Calculated properties

| compound | space group | system | method | remark | result | observed |
|---|---|---|---|---|---|---|
| Al2Sc6CN | Fm-3m, cubic | - | PET-OMat-S (machine-learned potential) | without LO-TO splitting | highest phonon wavenumber at q = 0 (without LO–TO splitting) 528 1/cm | - |
| Ga2ZnSe4 | Ama2, orthorhombic | +1% equibiaxial strain in (001) | HSE06@PBE | - | computed band gap 1.67 eV | unstrained Ga2ZnSe4 (phase not stated): band gap 2.2 eV (298 K, approximate value) |
| Cs2KNiF5 | P4/mbm | - | r²SCAN | - | largest on-site spin moment 1.720 μ_B | - |
| W4N3 | I4/mmm, tetragonal | - | GGA-PBEsol | - | a-axis length 4.221 Å; cell length c 8.591 Å; crystal density 16.87 g/cc; average nearest-neighbor distance 2.116 Å | - |
| ordered Mg0.25Zn0.75O | P3m1, trigonal | at a pressure of 12 GPa | GGA-PBEsol | - | electron band mass 0.23 m_0 | - |
| ZnGeN2 | P-6m2, hexagonal | - | PBEsol+D3(BJ) | doubtful | electronic density of states near the Fermi level (within about 0.2 eV) 0.316 states/eV per atom | - |
| γ-Si3N4 | - | +1.6% equibiaxial strain in (001) | PET-OMat-S (machine-learned potential) | - | energy relative to the unstrained structure 7.373 meV per atom; mean in-plane stress (negative in compression) 8.459 GPa | - |
| CuAgCo | P3m1, trigonal | -1.5% equibiaxial strain in (0001) | EAM (force field) | - | atomic volume 13.5 A^3/atom | - |
| Sc2GeSiO7 | C2/m, monoclinic | C2/m-type order, 100% pairs of dissimilar atoms | GGA-PBEsol | - | electron band mass 2.01 m_0 | - |
| ordered Mg0.5Zn0.5O | R3m, rhombohedral | - | HSE06@PBE | - | computed band gap 3.46 eV | Mg0.5Zn0.5O (alloy): band gap 4.5 eV (film) |
| ZnSiN2 | R3m, rhombohedral | - | r²SCAN | - | harmonic average of the effective mass of holes over crystal directions 0.682 m_0 | - |
| MoAsF | P-6m2 | - | rVV10 | - | computed band gap 0.00 eV | - |
| ordered Ga0.5Al0.5P | P3m1, trigonal | - | GGA-PBEsol | - | crystal density 3.246 g/cc; average nearest-neighbor distance 2.359 Å; a-axis length 3.847 Å; cell length c 6.332 Å; ⟨d_NN⟩ (Ga site, 4-fold coordination) 2.361 Å | - |
| ordered Sc0.5In0.5N | P4/mmm, tetragonal | - | GGA-PBEsol | - | VRH shear modulus G 120.8 GPa; VRH Young's modulus 300.2 GPa; elastic stiffness c11 381.7 GPa; elastic stiffness c12 83.46 GPa; elastic stiffness c13 127.2 GPa | - |
| WSTe | R3m, rhombohedral | - | LDA | - | atomic volume 20.2 A^3/atom | - |
| HfSiC2 | P63mc | +0.8% biaxial strain in the (0001) plane | GGA-PBEsol | doubtful | static dielectric constant 19.1 | - |
| 2H-SiC | P63mc | at 10 GPa | GGA-PBE | without LO-TO splitting | highest phonon wavenumber at q = 0 (without LO–TO splitting) 857 1/cm | SiC (3-layer polytype, F-43m) at ambient pressure: highest zone-centre phonon 795 cm⁻¹ (Raman) |
| Cu2InGaSe4 | I-42m | - | AM05 | - | atomic volume 23.6 A^3/atom | - |
| La2ZnTiO6 | R-3 | -3% biaxial strain in the (0001) plane | GGA-PBEsol | - | out-of-plane strain normal to (0001) 2.735 % | - |
| HfS2 | - | two-dimensional crystal, uniaxial strain of +4% parallel to the shortest primitive vector | HSE06 | - | computed smallest direct gap 2.249 eV | - |
| ScBi2FeO6 | R3 | - | GGA-PBEsol | - | ΔH_f -1.85 eV atom⁻¹ | - |
| ordered CdSe0.5Te0.5 | P-4m2, tetragonal | +2% equibiaxial strain in (001) | Stillinger-Weber (force field) | without LO-TO splitting | highest phonon wavenumber at q = 0 (without LO–TO splitting) 239 1/cm | - |
| ZrPbO2Se | P4/mmm, tetragonal | - | LDA | - | lowest zone-centre optic mode frequency (negative when imaginary) -205.0 1/cm | - |
| Cr2MoN3 | P-62m | P-62m order with 42% unlike pairs | SevenNet-l3i5 (machine-learned potential) | - | ΔH_f -0.46 eV atom⁻¹ | - |
| TiLuSeO6 | P312, trigonal | at a pressure of 12 GPa | GGA-PBE | - | atomic volume 11.0 A^3/atom | - |
| PtCrS4 | P2/m, monoclinic | - | rVV10 | - | magnetic moment 0.40 μ_B/atom | - |
| Ge2Y2Te5 | P-3m1, trigonal | - | rVV10 | - | crystal density 5.508 g/cc; average nearest-neighbor distance 3.032 Å; a-axis length 4.364 Å; cell length c 17.56 Å; ⟨d_NN⟩ (Y site, 6-fold coordination) 3.122 Å | - |
| Cu3GaN | Pm-3m | - | PET-OMAD-S (machine-learned potential) | - | ΔH_f 0.24 eV atom⁻¹ | - |
| GaAlAsP | Pmm2, orthorhombic | - | PBE+D3(BJ) | - | harmonic average of the effective mass of holes over crystal directions 0.224 m_0 | - |
| TaLaPb2O6 | Amm2, orthorhombic | - | GGA-PBE | - | electron band mass 0.56 m_0 | - |
| ordered Na0.8Li0.2Br | I4/mmm, tetragonal | - | GGA-PBEsol | - | ΔH_f -1.79 eV atom⁻¹ | - |
| ZnCdMg2O4 | P3m1, trigonal | P3m1-type order, 30% pairs of dissimilar atoms | SCAN | doubtful: it includes the strain energy of another functional's geometry | ΔH_f -2.15 eV atom⁻¹ | - |